MACE-MPA-0 (machine-learned potential) gives SrZnOTe (P63mc) a formation energy of -1.71 eV/atom.
DFT-HSE06 gives orthorhombic GaAl$_{2}$P$_{2}$N (Imm2) a calculated band gap of 1.59 eV.
DFT-r2SCAN predicts that monoclinic Cu$_{2}$Ga$_{4}$As$_{2}$Se$_{3}$S (C2) has a mean distance from Se to its 4 nearest neighbours of 2.436 Å and a mean distance from S to its 4 nearest neighbours of 2.310 Å.
DFT-r2SCAN predicts that Ag2CdSiS4 (Pmn21) (+0.8% biaxial strain in the (010) plane) has a lowest optical phonon at the zone centre (negative if imaginary) of 32.45 cm⁻¹.
BEEF-vdW predicts that VAuGa (P-62m) (remark: not the ground state) has a formation energy of 0.04 eV/atom.
PET-MAD-S 1.6 (machine-learned potential) gives La3ZnIn2 (P4/mmm) a bulk modulus of 41 GPa.
HSEsol predicts that HfTiO4 (P2/c) (on the lattice of HfZrO4) has a calculated smallest direct gap of 4.136 eV.
DFT-PBEsol gives trigonal Y$_{2}$CN$_{2}$O$_{2}$ (P$\bar{3}$m1) (-3% biaxial strain in the (0001) plane) a lowest optical phonon at the zone centre (negative if imaginary) of 117.7 cm⁻¹, a mean lattice thermal conductivity at 300 K of 12.61 W/(m K), a lattice thermal conductivity across the c axis at 300 K of 14.68 W/(m K), a lattice thermal conductivity along the c axis at 300 K of 8.458 W/(m K) and a mean lattice thermal conductivity at 300 K with a single isotope of each element of 12.61 W/(m K).
TPSS predicts that Sr2AsBr (R-3m, No. 166) (biaxially strained by +3.6% in the (0001) plane) has an energy relative to the unstrained cell of 16.02 meV/atom and a mean in-plane stress, positive in tension of 2.030 GPa.
DFT-HSE06 predicts that trigonal Ba$_{3}$ZrTi$_{2}$O$_{9}$ (P$\bar{3}$m1) has a calculated smallest direct gap of 3.792 eV.
DFT-r2SCAN predicts that monoclinic BaSr$_{3}$Cd$_{2}$Sb$_{4}$ (Cm) has a volume of 35.5 Å³/atom.
r2SCAN+SOC predicts that tetragonal Au$_{5}$Sn$_{2}$ (P4/mmm) has a density of states within about 0.2 eV of the Fermi level of 0.288 states/eV per atom.
DFT-HSE06 predicts that hexagonal MoP (P$\bar{6}$m2) (+3% biaxial strain in the (11-20) plane) has a density of states within about 0.2 eV of the Fermi level of 0.299 states/eV per atom, a mean Fermi velocity of 7.700 10⁵ m/s, an energy relative to the unstrained cell of 41.08 meV/atom and a mean in-plane stress, positive in tension of 14.99 GPa.
DFT-HSE06 gives tetragonal Nb$_{3}$In (P4/mmm) a formation energy of -0.10 eV/atom.
rVV10 gives monoclinic Au$_{2}$N$_{2}$C$_{2}$SO (Pm) (+3% biaxial strain in the (001) plane, other dimensions held) (remark: without LO-TO splitting) a highest zone-center phonon frequency of 2161 cm-1.
DFT-HSE06 predicts that tetragonal Ba$_{2}$MoO$_{4}$ (I4/mmm) has a lowest optical phonon at the zone centre (negative if imaginary) of 93.02 cm⁻¹.
WC predicts that monoclinic BaPdO$_{3}$ (C2/m) has an energy relative to the P63mc structure of 0.11 meV/atom.
In the lab, unstrained TiAu (Pm-3m) shows a volume of 17.23 Å³/atom (diffraction). r2SCAN+SOC gives B11 TiAu (+1.6% uniaxial strain along [001]) a volume of 16.8 Å³/atom.
DFT-PBEsol gives monoclinic Al$_{3}$BiSb$_{2}$O$_{6}$ (C2/m) a bulk modulus of 150 GPa.
r2SCAN+SOC gives trigonal SrCa$_{2}$N$_{2}$ (P$\bar{3}$m1) a hole mass (harmonic mean over directions) of 1.475 m_e.
DFT-r2SCAN predicts that Sr2Mn4PbGe3 (Amm2) (remark: doubtful: it relaxed to a cell whose proportions differ from the given one's by over 8%) has a lowest optical phonon at the zone centre (negative if imaginary) of 59.19 cm⁻¹.
r2SCAN+rVV10 predicts that monoclinic AuGeSiP$_{3}$ (Cm) (on the lattice of AgGeSiP3) has a density of states within about 0.2 eV of the Fermi level of 0.097 states/eV per atom.
DFT-PBEsol predicts that Zn4S2SeTe (Pm) (-0.8% uniaxial strain along [100]) has a lowest optical phonon at the zone centre (negative if imaginary) of 45.14 cm⁻¹.
DFT-PBEsol gives hexagonal WZrGe$_{2}$ (P$\bar{6}$m2) (on the lattice of WTiGe2) (remark: doubtful) a density of states within about 0.2 eV of the Fermi level of 0.503 states/eV per atom.
EAM (force field) gives monoclinic MgAgAl$_{4}$ (C2/m) (+0.8% biaxial strain in the (001) plane) (remark: without LO-TO splitting) a highest zone-center phonon frequency of 324 cm-1.
DFT (LDA) gives orthorhombic In$_{3}$Ga$_{2}$P$_{4}$As (Imm2) a calculated smallest direct gap of 0.304 eV.
SevenNet-l3i5 (machine-learned potential) gives BaPbCdO2Cl2 (Cm) a formation energy of -1.71 eV/atom.
DFT (LDA) gives triclinic GaAsSSe$_{3}$ (P1) a formation energy of -0.20 eV/atom.
r2SCAN+D3(BJ) predicts that A15 V$_{3}$Ir (Pm$\bar{3}$n) (+2.4% biaxial strain in the (111) plane) has a density of states within about 0.2 eV of the Fermi level of 0.545 states/eV per atom, an energy relative to the unstrained cell of 19.72 meV/atom and a mean in-plane stress, positive in tension of 9.615 GPa.
When BaSi2 (orthorhombic, Pnma) is measured, the highest zone-centre phonon is 486 cm⁻¹ (film, Raman microscopy). DFT-r2SCAN gives orthorhombic BaSi$_{2}$ (Pnma) (-0.8% biaxial strain in the (010) plane) (remark: without LO-TO splitting) a highest zone-center phonon frequency of 509 cm-1.
DFT-HSE06 predicts that rhombohedral BaCu$_{2}$Si (R$\bar{3}$m) has an elastic constant C13 of 20.17 GPa, an elastic constant C33 of 97.19 GPa, an elastic constant C44 of 13.09 GPa, a Poisson's ratio (Hill average) of 0.290, a longitudinal speed of sound in a polycrystal of 4.133 km/s and a transverse speed of sound in a polycrystal of 2.249 km/s.
DFT-HSE06 gives trigonal LiRhS$_{2}$ (P$\bar{3}$m1) (+4.5% shear strain between [0001] and [1-100]) a calculated smallest direct gap of 2.194 eV.